Computed values

| formula | symmetry | case | measured | theory | remark | result |
|---|---|---|---|---|---|---|
| hexagonal Mg15Y | P-6m2, no. 187 | Cd incorporated on the Mg sublattice (site 1 of 5), 1 in 45 | - | PBEsol | - | substitutional energy -0.3 eV |
| orthorhombic TaNbNi (100) surface | Fddd, no. 70 | 7.5 Å film | - | r2SCAN+SOC | doubtful: it includes the strain energy of another functional's geometry | surface energy γ 2.6 J m-2 |
| triclinic HfZr2S5Te | P1, no. 1 | - | - | HSE06+D3 | - | mean separation ⟨d⟩ between zirconium and its 6 closest neighbors 2.613 angstrom |
| orthorhombic Ni5Si2 (010) surface | Cccm, no. 66 | 11.0 Å film | - | LDA | doubtful: it includes the strain energy of another functional's geometry | surface energy γ 2.7 J m-2 |
| HfIrCoIn | F-43m | (110) surface, 6.7 Å film | - | HSEsol | doubtful | E_vac − E_F 4.4 eV |
| orthorhombic Rb2Cu2HfTe4 | C222, no. 21 | - | - | r²SCAN | - | isotropic shear modulus μ (Hill approximation) 14.68 GPa; aggregate Young's modulus Y (VRH) 36.81 GPa; Poisson's ratio from the Hill-averaged bulk and shear moduli 0.254; polycrystalline longitudinal elastic wave velocity v_l 2.796 km s⁻¹; S-wave velocity of the polycrystalline material 1.607 km s⁻¹; Debye temperature from elastic constants 167.3 K |
| orthorhombic K2AuSb | Cmcm, no. 63 | Cd incorporated on the Au sublattice, 1 in 8 | - | HSE06 | doubtful: it includes the strain energy of another functional's geometry | substitutional energy 1.2 eV |
| MgFe6P4 | P-6m2 | O substituting for P (6-fold site), 1 in 12 | - | vdW-DF-C09 | doubtful: the result may owe much to the strain of another method's geometry | spin polarization near E_F -38.05 % |
| C15 TiCo2 | Fd-3m, no. 227 | Hf incorporated on the Ti sublattice, 1 in 8 | - | r²SCAN | - | substitutional energy -0.1 eV |
| RaO | - | (11-20) film, about 12 Å thick, with Sr for the outermost Ra | - | HSEsol+SOC | - | theoretical minimum direct band gap 2.429 eV |
| Mg6AlO8 | Fm-3m | neutral O vacancy (5-fold site), 60-atom cell | - | r2SCAN+rVV10 | - | N(E) within ~0.4 eV of E_F 0.465 states/eV per atom |
| monoclinic Sc4PAsBi2 | P2/m, no. 10 | neutral Bi-site vacancy (site 2 of 2), 32-atom cell | - | LDA | - | N(E) within ~0.4 eV of E_F 0.424 states/eV per atom |
| Lu2O2Se | P-3m1 | (11-20) surface, 5.6 Å film | - | PBEsol | - | surface energy γ 1.3 J m-2 |
| orthorhombic CuC2N3 | Cmcm, no. 63 | Co incorporated on the Cu sublattice, 1 in 8 | - | HSE06+D3(BJ) | - | theoretical largest E_g near the Fermi energy 2.627 eV; theoretical electronic gap between occupied and empty levels 2.627 eV; net spin magnetic moment per cell 2 μB; maximum local spin moment 1.712 μB |
| orthorhombic WMoCrC3 | Amm2, no. 38 | - | - | r²SCAN | - | theoretical E_gap 0.0 eV |
| HfIn2 | Cmmm | (010) surface, 13.5 Å film | - | PBEsol | - | E_vac − E_F 4.0 eV |
| hexagonal WTi2C2Si | P63/mmc, no. 194 | As incorporated on the Si sublattice, 1 in 8 | - | PBEsol | - | substitutional energy -0.1 eV |
| fluorite-type PtIn2 | - | Ga incorporated on the In sublattice, 6.25% Ga | - | PBEsol | - | N(E) within ~0.4 eV of E_F 0.415 states/eV per atom |
| alpha-NaVO3 | C2/c | N substituting for O (2-fold site), 1 in 24 | undoped NaVO3 (C2/c): band gap 3.1 eV (powder, 295 K, diffuse reflectance) | PBEsol | doubtful | theoretical largest E_g near the Fermi energy 2.297 eV |
| monoclinic InGa4NAs4 | Cm, no. 8 | neutral In antisite on the Ga site (site 3 of 4), 30-atom cell, from the pure elements | - | HSE06 | doubtful: it includes the strain energy of another functional's geometry | E_form 0.6 eV |
| orthorhombic AgCu6Ga | Amm2, no. 38 | - | - | r²SCAN | - | N(E) within ~0.4 eV of E_F 0.258 states/eV per atom |
| hexagonal Mg2Cu3Ga | P63/mmc, no. 194 | Li incorporated on the Ga sublattice, 1 in 6 | - | PBEsol | - | substitutional energy 1.0 eV |
| tetragonal Y2Sc4Sn3O2 | I4/mmm, no. 139 | - | - | MACE-MPA-0 (machine-learned potential) | - | isotropic shear modulus μ (Hill approximation) 50.15 GPa; aggregate Young's modulus Y (VRH) 125.0 GPa; second-order elastic constant C11 134.7 GPa; second-order elastic constant C12 64.23 GPa; second-order elastic constant C13 44.90 GPa; second-order elastic constant C33 161.4 GPa |
| triclinic BaBiBO4 | P-1, no. 2 | neutral B-site vacancy, 28-atom cell, from the pure elements | - | TM | doubtful: it includes the strain energy of another functional's geometry | E_form 8.8 eV |